At the DFT-PBEsol level, PtZn (space group P63/mmc) (remark: doubtful) shows a mean density of states in a window of roughly ±0.2 eV centred on EF of 0.264 states/eV per atom.

When Sr2CuWO6 (I4/m) at ambient pressure is measured, the ordered moment is 0.57 μB (for Cu, 3 K, high-flux neutron powder diffraction). At the DFT-PBE level, double perovskite strontium copper tungstate (at 10 GPa) shows a mean density of states in a window of roughly ±0.2 eV centred on EF of 0.130 states/eV per atom, a spin polarization ratio near the Fermi energy of -92.71 % and a maximum site-projected spin moment of 0.625 Bohr magnetons.